Crystal	Symmetry	Case	Functional	Volume per atom [Å3/atom]	experimental value
tetragonal MnF$_2$ (manganese difluoride)	#141	-	r²SCAN+U	15	MnF2 (P42/mnm): volume = 13.11 Å³/atom (diffraction)
rhombohedral Nb$_{13}$Yb$_6$C$_{18}$	#148	-	r²SCAN	12	-
orthorhombic MoSi$_2$ (molybdenum disilicide)	#62	-	r²SCAN	14	MoSi2 (I4/mmm): volume = 13.42 Å³/atom (diffraction)
orthorhombic KGaO$_2$ (potassium metagallate)	#61	-	r²SCAN	15	volume = 15.07 Å³/atom (diffraction)
Ni8Be8H	P4/mmm	-	r²SCAN	8	-
In8As7PS32	P-4	-	r²SCAN+rVV10	25	-
orthorhombic gadolinium aluminate	-	-	r²SCAN	10	volume = 10.38 Å³/atom (295 K, diffraction)
monoclinic Ti$_{39}$PdN$_{40}$	#8	-	r²SCAN	10	-
tetragonal In$_3$Sr$_5$	#140	-	r²SCAN	40	volume = 39.25 Å³/atom (diffraction)
cubic GaAuZr	#216	-	r²SCAN	20	-
monoclinic Pd$_3$Zr$_{25}$Ge$_{12}$	#5	without spin polarization	r²SCAN	20	-
orthorhombic HfSc$_2$O$_5$	#36	-	r²SCAN	13	-
trigonal Hg$_7$Ba$_{14}$Ra$_7$Na$_{13}$KAs$_{14}$S$_{14}$	#143	-	r²SCAN	32	-
orthorhombic Ba$_4$Sb$_2$O	#54	-	SCAN	39	Ba4Sb2O (I4/mmm): volume = 33.55 Å³/atom (diffraction)
triclinic CuNa$_{15}$Si$_{16}$O$_{16}$N$_{16}$	#1	-	r²SCAN	12	-
monoclinic ThSc$_8$La$_7$O$_{24}$	#6	-	r²SCAN	13	-